First-principles data

Within vdW-DF-C09, BaMnAsCl (Cm) (+3.6% (001) biaxial strain) is found to have a net spin moment of 0.00 μ_B/atom.

Within PBE, VNi9Al2 (P4/mmm) is found to have a net spin moment of 0.00 μ_B/atom.

Within PBE+U, SrCr3O6 (C2/m) is found to have a net spin moment of 0.80 μ_B/atom.

Within PBEsol, CuCrS2 (R3m) (-1% biaxial strain in the (0001) plane) is found to have a net spin moment of 0.75 μ_B/atom.

MgNi2O3 (P-3m1) was studied in WC, where its net spin moment equals 0.67 μ_B/atom.

Within PBEsol, Heusler TiCo2Sn (Fm-3m) (pressure: 3 GPa) is found to have a net spin moment of 0.50 μ_B/atom. When TiCo2Sn (Fm-3m) at ambient pressure is measured, the saturation moment per atom is 0.48 μB.

Within PBE, NaLaRu2O6 (Amm2) (+1% biaxial strain in the (001) plane) is found to have a net spin moment of 0.14 μ_B/atom.

RuNbO4 (Cmmm) (fixed VNbO4 cell) was studied in PBEsol, where its net spin moment equals 0.14 μ_B/atom.

Within PBEsol, CoNi3 (I4/mmm) (+1% uniaxial strain parallel to [001]) is found to have a net spin moment of 0.89 μ_B/atom. Measurements on unstrained CoNi3 (Fm-3m) find a saturation moment per atom of 0.9 μB (extrapolated to 0 K and infinite field, magnetic induction).

BaCaV2O6 (Cmcm) was studied in PBE+U, where its net spin moment equals 0.00 μ_B/atom.

Within PBEsol, GdNi5 (P6/mmm) (+3% uniaxial strain parallel to [11-20]) is found to have a net spin moment of 1.36 μ_B/atom. Measurements on unstrained GdNi5 (P6/mmm) find a saturation moment per atom of 1.087 μB (polycrystal, 2 K, SQUID magnetometry up to 7 T).

Within PBE+U, Li2Co3SbO8 (R-3m) is found to have a net spin moment of 0.00 μ_B/atom.

Within PBE+U, BiFe3O6 (Cmcm) is found to have a net spin moment of 0.50 μ_B/atom.

Within RPBE, L10 iron palladium is found to have a net spin moment of 1.66 μ_B/atom. Measurements on Fe0.5Pd0.5 (alloy, Fm-3m) find a saturation moment per atom of 1.586 μB.

Within BLYP, Co3Pt2Cu3 (P-4m2) (+2.25% uniaxial strain along [001]) is found to have a net spin moment of 0.73 μ_B/atom.

RhCo2 (C2/m) was studied in PBE, where its net spin moment equals 1.37 μ_B/atom.